compound & symmetry & experimental value & method & atomic volume [A^3/atom] \\
\hline
PtCs₂C₂ & P-3m1 & volume 28.71 Å³/atom (diffraction) & TPSS & 29.8 \\